When AlFeMg₂KSi₃O₁₂ (P1, triclinic) is calculated with r²SCAN+U, the mean atomic volume is 12 Å^3/atom.
We ran r²SCAN+U on TaCrO₄ (Pbcn, orthorhombic) and found that its mean atomic volume is 11 Å^3/atom.
We ran r2SCAN on GaMg (Cmcm, orthorhombic) and found that its mean atomic volume is 20 Å^3/atom. As measured, GaMg (I41/a) has a volume of 19.16 Å³/atom (diffraction).
We ran r2SCAN on NiFe (P6̄m2, hexagonal) and found that its mean atomic volume is 11 Å^3/atom. When NiFe (P4/mmm) is measured, the volume is 11.49 Å³/atom (diffraction).
When Ir₅RuHf₆ (P2/m, monoclinic) is calculated with r2SCAN, the mean atomic volume is 17 Å^3/atom.
When CrRh4Zn3 (Pmmm) is calculated with r2SCAN, the mean atomic volume is 13 Å^3/atom.
When Ti2VGa (Ama2) is calculated with r2SCAN, the mean atomic volume is 16 Å^3/atom.
We ran r²SCAN+U on TlFeBr2F (P4/mmm) and found that its mean atomic volume is 24 Å^3/atom.
We ran r²SCAN+rVV10 on Na3ReBr2Cl6 (C2/m) and found that its mean atomic volume is 26 Å^3/atom.
We ran r2SCAN on TaSb₃O₈ (P1, triclinic) and found that its mean atomic volume is 13 Å^3/atom.
When ThMnCsS₃ (Cmcm, orthorhombic) is calculated with r²SCAN+rVV10, the mean atomic volume is 28 Å^3/atom.
We ran r2SCAN on AlRu₅Nb₄ (P4/mmm, tetragonal) and found that its mean atomic volume is 15 Å^3/atom.
We ran r2SCAN on AlCoGe (Pnma, orthorhombic) and found that its mean atomic volume is 14 Å^3/atom.
When C16H12F3NO4 (P-1) is calculated with r²SCAN+rVV10, the mean atomic volume is 9 Å^3/atom.
When MnCr2NbO8 (Cmmm) is calculated with r²SCAN+U, the mean atomic volume is 10 Å^3/atom.
We ran r2SCAN on AlCo₅Mg₂B₂ (P4/mbm, tetragonal) and found that its mean atomic volume is 11 Å^3/atom.
When PdHf₂Sb₃ (P4̄m2, tetragonal) is calculated with r2SCAN, the mean atomic volume is 22 Å^3/atom.
We ran r2SCAN on HgMgAcH (P4/nmm, tetragonal) and found that its mean atomic volume is 23 Å^3/atom.
We ran r2SCAN on Pd2RhO4 (C2/m) and found that its mean atomic volume is 11 Å^3/atom.
We ran r2SCAN on Zr2Cr4Ni3C3 (C2/c) and found that its mean atomic volume is 12 Å^3/atom.
We ran r2SCAN on Y₂S₃O₁₂ (C2/c, monoclinic) and found that its mean atomic volume is 13 Å^3/atom. Measurements on Y2S3O12 (Pbcn) find a volume of 15.91 Å³/atom (diffraction).
When RhP₃O₉ (Cc, monoclinic) is calculated with r2SCAN, the mean atomic volume is 12 Å^3/atom.
We ran r2SCAN on HfV2Pd8 (C2/m) and found that its mean atomic volume is 15 Å^3/atom.
We ran r2SCAN on W₂Nb₃Ta₈ (P1̄, triclinic) and found that its mean atomic volume is 18 Å^3/atom.